Computed values

Ag2 Cd1 S1 Se3 Si1 (Cm)
functional: DFT (r2SCAN)
θ_D^el: 196.7 K

Ba1 Cr1 O6 P1 (P312)
functional: DFT (r2SCAN)
θ_D^el: 477.7 K

Al1 Cd2 Li1 Te4 (I-42m)
functional: DFT-PBEsol
θ_D^el: 171.5 K

Pt1 Si2 Ta2 (Immm), on the lattice of Zr2PtSi2
functional: DFT-PBEsol
θ_D^el: 306.8 K

Ni4 Si3 Sn1 (Cmm2)
functional: DFT-PBEsol
θ_D^el: 421.7 K

CuPt (Pmma)
functional: hybrid DFT (HSE06)
θ_D^el: 203.8 K
expt.: CuPt (R-3m): Debye temperature 313.6 K (calorimetric, specific heat below 30 K)

H1 O1 Sc1 Se1 (P2_1/m), on the lattice of LuHOSe
functional: DFT (r2SCAN)
θ_D^el: 355.4 K

Fe1 Ir2 Mg1 (Fm-3m)
functional: DFT (r2SCAN)
θ_D^el: 383.1 K

In1 Ni3 (I4/mmm)
functional: DFT (r2SCAN)
θ_D^el: 342.6 K
expt.: In1 Ni3 (P63/mmc): Debye temperature 297 K (single crystal, calorimetric, low-temperature specific heat)

As1 Cs2 K2 Mg4 Sb3 (I4mm)
functional: DFT-PBEsol
θ_D^el: 187.9 K

As1 S2 Sn1 Y4 (P2/m)
functional: DFT (r2SCAN)
θ_D^el: 347.2 K

Ag1 Hf1 (P4/nmm)
functional: DFT-PBEsol
θ_D^el: 268.9 K